First-principles data

GGA-PBE gives LaPd2Ge2 [I4/mmm] a volume of 20.1 A^3/atom.
GGA-PBEsol predicts that tetragonal Pd2 Si2 Y1 [I4/mmm] has a density of states within about 0.2 eV of the Fermi energy of 0.510 states/eV per atom, a Voigt–Reuss–Hill shear modulus of 58.45 GPa, a Young's modulus E in the Hill approximation of 154.5 GPa, a C11 of 213.0 GPa, a C12 of 74.81 GPa and a C13 of 128.6 GPa.
GGA-PBEsol gives trigonal Hg2 S1 Se1 [P3m1] a C44 of 12.16 GPa, a polycrystalline Poisson's ratio ν (Hill average) of 0.377, an isotropic aggregate VP of 3.083 km/s, a transverse sound velocity vt of the polycrystalline aggregate of 1.368 km/s and a Debye temperature ΘD from the average sound velocity of 152.7 K.
Measurements on ZnS (cubic, F-43m) find a thermal conductivity of 27 W/(m K) (single crystal, undoped). Measurements on unstrained ZnS (F-43m) find a thermal conductivity of 27 W/(m K) (m-ZnS grade) and a thermal conductivity of 27 W/(m K) (300 K). PET-MAD-S 1.6 (machine-learned potential) gives zinc-blende ZnS [F-43m] (+1% uniaxial strain along [111]) an isotropic average of the lattice thermal conductivity tensor at room temperature of 40.82 W/(m K), a κph(300 K) perpendicular to the c axis of 42.16 W/(m K), a c-axis κ_lat at room temperature of 38.13 W/(m K) and an isotopically pure lattice thermal conductivity κ_pure at room temperature, averaged over x, y and z of 46.09 W/(m K).
Experimentally, NbC (Fm-3m) has a bulk modulus of 300 GPa (room-temperature experiment of Brown et al. 1966). GGA-PBEsol gives rock-salt NbC [Fm-3m] a bulk modulus of 322 GPa.
GGA-PBEsol gives tetragonal Mo3 W1 [P4/mmm] a ρ(300 K) of 6.2 μΩ-cm.
PET-OMAD-S (machine-learned potential) gives AgCuAl2 [P-6m2] (remark: without LO-TO splitting) a highest phonon wavenumber at q = 0 (without LO–TO splitting) of 282 cm-1.
When Pb (Fm-3m) at ambient pressure is measured, the bulk modulus is 42 GPa (adiabatic). GGA-PBEsol predicts that fcc Pb (under 2 GPa) has a bulk modulus of 57 GPa.
PET-OMat-S (machine-learned potential) gives B2 MgAu [Pm-3m] (-1.6% uniaxial strain along [001]) (remark: without LO-TO splitting) a highest phonon wavenumber at q = 0 (without LO–TO splitting) of 191 cm-1.
GGA-PBEsol predicts that rock-salt BaTe [Fm-3m] has a calculated smallest direct gap of 1.794 eV.
GGA-PBEsol predicts that cubic As4 La3 Sc1 [Pm-3m] has a volume of 26.7 A^3/atom.
As measured, unstrained Cu2O (cubic, Pn-3m) has a density of 6 g/cm³. GGA-PBEsol gives cuprite (Cu2O) (+0.5% axial strain in the [001] direction) a density ρ of 6.268 g/cm^3, an average nearest-neighbour interatomic distance of 1.833 Å, a shortest bond length from O to its first coordination sphere of 1.833 Å, a longest O–X distance (X = first-shell neighbor) of 1.833 Å and a ⟨ε⊥⟩ of -0.234 %.
GGA-PBEsol gives RuCu2Al [Fm-3m] a formation energy from the elements of -0.02 eV per atom.
GGA-PBEsol gives tetragonal Br2 Cs1 K1 [P4/mmm] a Voigt–Reuss–Hill shear modulus of 6.48 GPa, a Young's modulus E in the Hill approximation of 16.77 GPa, a max. Γ phonon freq. (computed cell) of 102.3 cm-1, a mixing enthalpy with respect to Fm-3m KBr and Fm-3m CsBr of 32.33 meV per atom, a polycrystalline Poisson's ratio ν (Hill average) of 0.295 and an isotropic aggregate VP of 2.603 km/s.
GGA-PBE predicts that tetragonal N4 Ta1 Ti1 Zr2 [P4/mmm] has a density of states within about 0.2 eV of the Fermi energy of 0.400 states/eV per atom.
r²SCAN gives RbN3 [P4/mmm] (+3% biaxial strain in the (100) plane) (remark: doubtful) a strain component in the direction normal to (100) of -1.553 %.